First-principles data

## tetragonal Cd₄TeSe₂S in I4̄2m, #121
HSE06+D3 results
calculated least direct gap: 1.63 eV
calculated band gap with spin-orbit coupling: 1.49 eV
density: 5.65 g/cm³
energy above competing phases: 10 meV/atom

## monoclinic SrLaN₂ in C2/m, #12
DFT-HSE06 results
calculated least direct gap: 0.11 eV
calculated band gap with spin-orbit coupling: 0.11 eV
density: 5.40 g/cm³
energy above competing phases: 49 meV/atom

## InB3O6 in C2
DFT-HSE06 results
calculated least direct gap: 5.59 eV

## Cu2MgSiSe3S in Cm
DFT-HSE06 results
calculated least direct gap: 2.27 eV

## ZnBeSe2 in Pna21
DFT-HSE06 results
calculated least direct gap: 3.68 eV

## tetragonal Cs₂K₂OBr₂ in I4/mmm, #139
DFT-HSE06 results
calculated least direct gap: 2.51 eV

## rhombohedral Mg₂InTaO₆ in R3, #146
DFT-r2SCAN results
calculated least direct gap: 3.98 eV

## rhombohedral AlGePo in R3̄m, #166
DFT-HSE06 results
calculated least direct gap: 0.61 eV
calculated band gap with spin-orbit coupling: 0.32 eV

## stannite Cu₂ZnGeS₄
DFT-HSE06 results
calculated least direct gap: 1.67 eV
experiment: band gap = 2.25 eV (stannite, 300 K, direct)

## trigonal BaInBi in P3m1, #156
r²SCANh results
calculated least direct gap: 0.87 eV
density: 6.73 g/cm³
energy above competing phases: 54 meV/atom

## orthorhombic LiSbO₃ in Pnna, #52
DFT-HSE06 results
calculated least direct gap: 4.28 eV
calculated band gap with spin-orbit coupling: 4.29 eV

## monoclinic Bi₄O₃(BO₃)₂ in P2₁/c, #14
DFT-HSE06 results
calculated least direct gap: 3.99 eV
calculated band gap with spin-orbit coupling: 3.53 eV
experiment: band gap = 3.02 eV

## 1T-HfS₂ in P3̄m1, #164
HSE06+D3 results
calculated least direct gap: 2.67 eV
calculated band gap with spin-orbit coupling: 1.57 eV
density: 6.32 g/cm³
energy above competing phases: -80 meV/atom
experiment: band gap = 1.96 eV (1T octahedral layered), density = 6.03 g/cm³ (hexagonal, theoretical density)

## monoclinic GaTaO₃ in C2/m, #12
HSEsol results
calculated least direct gap: 3.03 eV
calculated band gap with spin-orbit coupling: 2.89 eV
density: 5.95 g/cm³
energy above competing phases: 183 meV/atom

## Gd2MoO6 in C2/c
DFT-r2SCAN results
calculated least direct gap: 2.42 eV
experiment: band gap = 3.28 eV (powder, absorption edge from reflection spectrum)

## orthorhombic CaB₂C₆ in Fmm2, #42
DFT-HSE06 results
calculated least direct gap: 1.04 eV
density: 2.17 g/cm³
energy above competing phases: 42 meV/atom